Calculations on the (11-20) surface of w-BN in P63mc (6.4 Å film) with DFT-HSE06 yield a calculated smallest direct gap of 5.477 eV. As measured, BN (hexagonal layered, P63/mmc) has a smallest direct gap of 6.36 eV (film, 300 K, photocurrent excitation spectroscopy).
Calculations on a neutral Sn vacancy defect (site 2 of 2) in Sn2GeSi3N8 in Pm (28-atom supercell) with DFT-PBE yield a mean outward shift of the defect site's first shell of neighbours of 0.079 Å and a largest shift of a host atom of 0.192 Å.